When the (110) surface of NiFe in I41/amd (9.9 Å film) is calculated with r²SCAN, the calculated band gap is 0.00 eV.
When MgIn2As2 in P63/mmc, No. 194 is calculated with r2SCAN+rVV10+SOC, the density of states within about 0.2 eV of the Fermi level is 0.056 states/eV per atom.
We ran PBEsol+DMFT on a neutral vacancy on the Ir sublattice (site 1 of 3) in FeIr7 in Fm-3m, No. 225 (calculated in a cell of 32 atoms) and found that its largest lasting moment of a d shell in the paramagnet is 1.213 μB and its largest instantaneous moment of a d shell is 2.196 μB.
We ran r²SCAN on Mg5HfAg4(110) in P4/mmm, No. 123 (t_film = 4.5 Å) and found that its work function is 3.70 eV.
We ran HISS on a slab cut parallel to the (001) plane of Fe3Co4 (~10 Å thick ({100} of the parent cubic lattice), outermost Co replaced by Mn) and found that its calculated band gap is 0.00 eV.
When a neutral vacancy on the P sublattice (4-fold site) in Y2Cu2P3 in P-1, No. 2 (pure-element reservoirs, 28-atom supercell) is calculated with r2SCAN+SOC (remark: doubtful: it includes the strain energy of another functional's geometry), the defect formation energy is 3.25 eV.
Experimentally, bulk SnTe (rock salt, Fm-3m) has a band gap of 0.18 eV. We ran r²SCAN on rock-salt tin(II) telluride(11-20) (t_film = 8.9 Å) and found that its calculated band gap is 0.55 eV.
When a N atom occupying a C lattice site (next to 6 Zr) in YZr3C2S2 in P3m1, No. 156 (on 1 of 8 sublattice sites) is calculated with r²SCAN, the substitution energy is -1.30 eV.
We ran r²SCAN on Cu2SiS3(100) in Cmc21, No. 36 (t_film = 16.2 Å) and found that its surface energy is 0.26 J/m2.
When Cu5AgO2 in Cm, No. 8 is calculated with r²SCAN, the volume is 11.7 Å³/atom.
When CsCl-type HfRu(110) (t_film = 18.1 Å) is calculated with r²SCAN, the work function is 4.34 eV.
We ran r²SCAN on a neutral vacancy on the Sn sublattice (next to 2 Cu and 6 Ni) in AgCuNiSn in R-3m, No. 166 (pure-element reservoirs, 32-atom supercell) and found that its defect formation energy is 1.01 eV.
When Cd substituting for Ti (15-fold site) in Ti5Si3 in P63/mcm (1 in 20) is calculated with HSE, the substitution energy is 2.12 eV.
When a neutral Hf antisite on the Au site in HfPdAu2 in Pmmn, No. 59 (pure-element reservoirs, 32-atom supercell) is calculated with r²SCAN, the defect formation energy is 0.83 eV.
We ran r²SCAN on an Al atom occupying an Ag lattice site in CuAl2-type AgIn2 (on 1 of 8 sublattice sites) and found that its mean distance from the doped site to its 10 nearest neighbours is 2.940 Å and its change in volume per atom is -0.068 %.
When Mg4ZnSTe4 in P1, No. 1 is calculated with HSE, the volume is 30.2 Å³/atom.
When Sn substituting for Al in K2H2AlOF5 in Cmcm (1 in 4) is calculated with GGA-PBEsol, the net spin moment of the cell is 1 μB.
We ran GGA-PBEsol on a neutral vacancy on the Ni sublattice (site 3 of 3) in CoPt6Ni5 in P4/mmm, No. 123 (pure-element reservoirs, 48-atom supercell) and found that its defect formation energy is 1.49 eV.
We ran r2SCAN+D3(BJ) on ScAlCl6 in R3, No. 146 and found that its highest zone-centre vibration of the computed cell is 400.8 cm⁻¹ and its energy of mixing from ScCl3 and AlCl3 in the R-3 structure is 11.11 meV/atom.
We ran r²SCAN on Cu substituting for Rh in MoIr2Rh in Cmcm (1 in 8) and found that its lattice constant a is 5.491 Å, its lattice constant b is 9.468 Å, its lattice constant c is 4.374 Å, its mean distance from the doped site to its 12 nearest neighbours is 2.714 Å and its change in volume per atom is -0.277 %.
When TaNi in P63/mmc is calculated with GGA-PBEsol, the density of states within about 0.4 eV of the Fermi level is 1.088 states/eV per atom.
When TbB6 in Pm-3m is calculated with PBEsol+SOC, the density of states within about 0.4 eV of the Fermi level is 0.807 states/eV per atom, the largest spin moment on one atom is 5.425 μB and the largest orbital moment on one atom, in size is 2.077 μB.
When a neutral vacancy on the Au sublattice (site 2 of 4) in AuAgIn in P3m1, No. 156 (calculated in a cell of 48 atoms) is calculated with HSE (remark: doubtful), the density of states within about 0.4 eV of the Fermi level is 0.242 states/eV per atom.
When a neutral Zr-on-Sr antisite in Sr2Ag2ZrS5 in C2/m (30-atom cell, from the pure elements) is calculated with PET-OMat-S (machine-learned potential), the defect formation energy is 2.25 eV.
When YZnRhGe2(100) in I-4m2, No. 119 (t_film = 4.0 Å) is calculated with rMS-RPBEl, the work function is 3.80 eV.
When a neutral vacancy on the Ag sublattice (site 2 of 3) in Sr2Ag4ZnSn3 in P-4m2, No. 115 (pure-element reservoirs, 30-atom supercell) is calculated with GGA-PBEsol, the defect formation energy is 0.73 eV.
We ran r²SCAN on a Cl atom occupying a Se lattice site (next to 3 Cd and 1 Zn) in MgCd2Zn3Se6 in Cm, No. 8 (8.33% Cl-doped) and found that its lattice constant a is 15.53 Å, its lattice constant b is 4.103 Å, its lattice constant c is 9.929 Å, its mean distance from the doped site to its 4 nearest neighbours is 2.692 Å and its change in volume per atom is 0.984 %.
When ScTi4Rh5 in P4/mmm, No. 123 is calculated with r²SCAN, the lattice constant a is 2.999 Å and the lattice constant c is 16.82 Å.
We ran r²SCAN on a neutral Ti antisite on the Ru site (site 2 of 2) in Ti3Ru2 in P4/mmm, No. 123 (calculated in a cell of 40 atoms) and found that its density of states within about 0.4 eV of the Fermi level is 0.648 states/eV per atom.
When a Ge atom occupying a Si lattice site in Lu2SiO5 (lutetium oxyorthosilicate) in P21/c, No. 14 (on 1 of 4 sublattice sites) is calculated with WC (remark: doubtful: it includes the strain energy of another functional's geometry), the substitution energy is 3.79 eV.
When an I atom occupying a S lattice site in V5S4 in I4/m, No. 87 (on 1 of 12 sublattice sites) is calculated with mBEEF (remark: doubtful: it includes the strain energy of another functional's geometry), the substitution energy is 3.25 eV.
When ScZr3Ru4(10-10) in R-3m, No. 166 (t_film = 5.3 Å) is calculated with HSE, the density of states within about 0.2 eV of the Fermi level is 0.664 states/eV per atom.